Simulation summary

Compound  Space group  Functional  a-axis lattice constant [angstrom]  Lattice parameter c [angstrom]  Crystallographic density Dx [g/cm^3]  Average nearest-neighbor distance [angstrom]  Distance from nitrogen to the closest atom in its first coordination shell [angstrom]  d_max from N to its first coordination shell [angstrom]  measured
rhombohedral Lu2C3N6  R32  r2SCAN  6.222  14.92  4.679  1.412  1.221  1.221  a = 6.273, c = 14.681 Å (293 K, diffraction)